DFT results

r²SCAN+D3(BJ)-ATM gives Ta substituting for Ga in GaS (R-3m) (1 in 14) a calculated largest energy gap near the Fermi level of 0.852 eV and a calculated HOMO-LUMO energy gap ΔEHL of 0.852 eV. Measurements on GaS (3-layer polytype, R-3m) find a band gap of 2.55 eV (film, room-temperature photoluminescence).

optB86b-vdW predicts that Rh substituting for Ta in KTaO3 (Pm-3m) (1 in 8) has a calculated largest energy gap near the Fermi level of 1.233 eV and a calculated HOMO-LUMO energy gap ΔEHL of 0.000 eV. Experiment gives undoped KTaO3 (Pm-3m) a band gap of 3.6 eV (powder, diffuse reflectance absorption spectroscopy).

HSE06 gives CaCs2F6Mn (#225) a calculated largest energy gap near the Fermi level of 5.949 eV, a calculated HOMO-LUMO energy gap ΔEHL of 5.949 eV and a maximum spin magnetic moment on a single atom of 4.502 Bohr magnetons.

r2SCAN gives neutral neon in an interstitial position (Ne_{i}) in KSe2Tl (#140) (calculated in a cell of 32 atoms) a calculated largest energy gap near the Fermi level of 1.304 eV and a calculated HOMO-LUMO energy gap ΔEHL of 1.304 eV.